1. VHfO$_4$ in #7: SevenNet-0 (machine-learned potential) lowest optical phonon at the zone centre (negative if imaginary) -39.58 cm⁻¹
2. chromium(III) telluride in #148: r2SCAN meta-GGA net magnetic moment 0.02 μB per atom [experiment: Cr2Te3 (P-31c): net moment = 0.8 μB/atom (from magnetisation measurements)]
3. Si$_2$CGe in #156, +3% biaxial strain in the (0001) plane: DFT (PBE) strain normal to the (0001) plane -0.954 %
4. cubic perovskite HgCsF$_3$: HSE06+D3(BJ) computed band gap 2.45 eV
5. Nd2PdO4 in I4/mmm, no. 139: r2SCAN+rVV10 net magnetic moment 0.01 μB per atom
6. GaIn$_2$AsSb$_2$ in #44, +0.75% uniaxial strain along [010]: PET-OMAD-S+D3(BJ) (machine-learned potential) volume 29.3 Å³ per atom
7. α-calcium fluoride: DFT (PBE) static dielectric constant 8.4 [experiment: static permittivity = 6.64 (303 K)]
8. V$_2$LaBaO$_6$ in #123: PBE+U lattice constant a 4.030 Å, lattice constant c 7.745 Å
9. B1 magnesium oxide, at 3 GPa: PBE0@PBE computed smallest direct gap 7.503 eV [experiment: MgO (NaCl type, Fm-3m) at ambient pressure: band gap = 8.0 eV]
10. ordered Hf$_{0.25}$Ti$_{0.75}$O$_2$ in #115: DFT (PBEsol) volume 10.0 Å³ per atom
11. PtZrS$_2$Se$_2$, sheet, +0.8% biaxial strain in its plane: DFT (PBE) (remark: doubtful) ionization potential 5.94 eV
12. LuGa2AlO6 in R3: DFT (PBE) computed smallest direct gap 3.566 eV
13. Al$_3$W$_2$ in #69: WC density of states within about 0.2 eV of the Fermi level 0.480 states/eV per atom
14. CsNiMo2O8 in P-3: PBE+U lattice constant a 5.623 Å, lattice constant c 8.415 Å
15. Mo$_6$SbTe$_8$ in #148: PET-OMAD-S (machine-learned potential) lowest optical phonon at the zone centre (negative if imaginary) 33.41 cm⁻¹
16. Pd$_2$Pt$_2$GeSi$_3$ in #6, at 5 GPa: DFT-LDA density of states within about 0.2 eV of the Fermi level 0.248 states/eV per atom
17. MnPtGe in P42/mmc: DFT (PBEsol) formation energy -0.18 eV per atom
18. HMnO2 in Pnma: r2SCAN meta-GGA net magnetic moment 0.00 μB per atom
19. HfZrSr$_2$O$_6$ in #99: DFT (PBE) density 6.203 g/cm³, mean distance to the nearest neighbour 2.187 Å, lattice constant a 4.151 Å, lattice constant c 8.402 Å, mean distance from the Hf site to its 6 nearest neighbours 2.085 Å
20. Zr$_2$SrBaO$_6$ in #38: DFT (PBE) (remark: doubtful: it includes the strain energy of another functional's geometry) formation energy -3.25 eV per atom
21. cubic antiperovskite MgCNi$_3$: DFT (PBE) bulk modulus 174 GPa [experiment: bulk modulus = 156.9 GPa (powder, synchrotron XRD in a diamond anvil cell to 32 GPa)]
22. CuPt-ordered In$_{0.5}$Al$_{0.5}$P: DFT (PBEsol) static dielectric constant 12.0
23. WZrS$_3$Se in #156: rev-vdW-DF2 density 6.055 g/cm³, mean distance to the nearest neighbour 2.518 Å, lattice constant a 3.390 Å, lattice constant c 12.41 Å, mean distance from the Zr site to its 6 nearest neighbours 2.542 Å
24. B2 ruthenium aluminide, -1.2% biaxial strain in the (001) plane: r2SCAN meta-GGA volume 13.1 Å³ per atom [experiment: unstrained RuAl (Pm-3m): volume = 13.39 Å³/atom (diffraction)]
25. VGaS$_2$Se$_2$ in #6: PBE+D3(BJ) density of states within about 0.2 eV of the Fermi level 0.483 states/eV per atom, spin polarisation near the Fermi level 17.33 %
26. BiAuTe$_2$ in #156: DFT (PBEsol) formation energy 0.07 eV per atom
27. Ga$_3$ScO$_6$ in #8: DFT (PBEsol) (remark: doubtful) hole mass (harmonic mean over directions) 4.133 m_e
28. MnCdSe$_2$ in #166: DFT-LDA net magnetic moment 0.00 μB per atom
29. O3-sodium cobalt oxide in #166, +0.8% uniaxial strain along [1-100]: PET-OMAD-S+D3(BJ) (machine-learned potential) volume 9.1 Å³ per atom
30. rock-salt titanium nitride in #225, +1.5% biaxial strain in the (110) plane, other dimensions held: PET-OMat-S (machine-learned potential) lowest optical phonon at the zone centre (negative if imaginary) 447.0 cm⁻¹
31. 8H-silicon carbide in #186, +1.5% biaxial strain in the (0001) plane: DFT (PBE) mean electron effective mass 0.39 electron masses [experiment: unstrained SiC (phase not stated): electron mass = 0.6 m_e]
32. W$_3$KO$_9$ in #183, +1.6% uniaxial strain along [0001]: DFT (PBE) lattice constant a 7.456 Å, lattice constant c 3.909 Å, density 6.482 g/cm³, mean distance to the nearest neighbour 2.038 Å, shortest distance from W to its first shell of neighbours 1.930 Å, longest distance from W to its first shell of neighbours 1.958 Å